Calculated properties

ordered In$_{0.5}$Al$_{0.5}$P (I$\bar{4}$2d) | HSEsol | computed minimum direct band gap: 2.23 eV | volumetric mass density: 3.77 g cm⁻³; vs expt.: In0.5Al0.5P (alloy, F-43m): smallest direct gap 2.69 eV (film, 5 K)
GeReF$_8$ (P4/mmm) | r²SCAN+rVV10 | computed minimum direct band gap: 1.48 eV
Li$_2$BeGeO$_4$ (I$\bar{4}$2m) | r2SCAN | volumetric mass density: 3.62 g cm⁻³ | energy above the lowest-energy combination of other phases: 33 meV atom⁻¹ | E$_{coh}$: 5.09 eV per atom
cubic Ca2Sn (Fm-3m) | PBE | mean atomic volume: 36.1 Å3/atom
R-manganese dioxide | PBE | maximum atomic magnetic moment μ$_{max}$: 2.29 Bohr magnetons | μ$_{0M}$: 0.00 T | energy of the lowest non-ferromagnetic order relative to the ferromagnetic state: -90.1 meV per magnetic atom; vs expt.: MnO2 (P42/mnm): ordered moment 2.34 μB (for Mn)
GdNbIr$_2$Sb$_2$ (I$\bar{4}$2d) | r2SCAN | shear elastic modulus: 67 GPa | Young's modulus E: 174 GPa
low-temperature orthorhombic La$_2$NiO$_4$ | PBE | volumetric mass density: 6.91 g cm⁻³ | energy above the lowest-energy combination of other phases: 78 meV atom⁻¹ | E$_{coh}$: 6.28 eV per atom; vs expt.: La2NiO4 (Fmmm): density 7.02 g/cm³ (powder, 298 K, from literature cell parameters, X-ray density)
KTlSe (F$\bar{4}$3m) | HSE06 | formation energy per atom: -0.71 eV per atom